Compound, Space group, Case, experimental value, Method, Volume [Å³ per atom]
rhombohedral Sn₈Si₇C, R3m, at a pressure of 2 GPa, -, DFT (r2SCAN), 25.1
tetragonal FeRu₂V₅, I4/mmm, uniaxial strain ε = -2% along [001], -, DFT (r2SCAN), 12.7
scheelite-type VYO₄, I4₁/a, "biaxial ε∥ = -1.2%, (100) plane", unstrained VYO4 (I41/amd): volume 13.28 Å³/atom (diffraction), DFT (r2SCAN), 11.7
C12H18Cd2Cl4N6Te2, P-1, -, -, HSE06+D3, 13.1
orthorhombic Al₃Ga₂PAs₄, Imm2, -, -, DFT (r2SCAN), 22.3
monoclinic MoP₂, C2/m, -, -, hybrid DFT (HSE06), 14.3
monoclinic C₂H₄Sb₄, Cc, -, -, HSE06+D3, 20.3
Pt2NiZn, Pmmm, spins alternating (100) planes, -, DFT (PBEsol), 13.4
orthorhombic CuRu₄, Immm, -, -, PET-OMat-S (machine-learned potential), 13.5
tetragonal Ni₆HfSb, P4/mmm, -, -, DFT (r2SCAN), 12.6
monoclinic Bi₂MgO₆, C2/m, -, -, DFT (r2SCAN), 12.0
rhombohedral BiInRb₂I₆, R3, -, -, DFT (r2SCAN), 48.8
SrCu2BiF8, P-1, -, -, SevenNet-l3i5 (machine-learned potential), 14.9
Sn5SiC4, R3m, at 8 GPa, -, r²SCAN+rVV10, 15.7
monoclinic Mo₂TiSi₃Ge₃, C2, -, -, DFT-LDA, 14.1
tetragonal Au₂Rh₂Pb₄CN, I4/mmm, -, -, MACE-MPA-0 (machine-learned potential), 21.2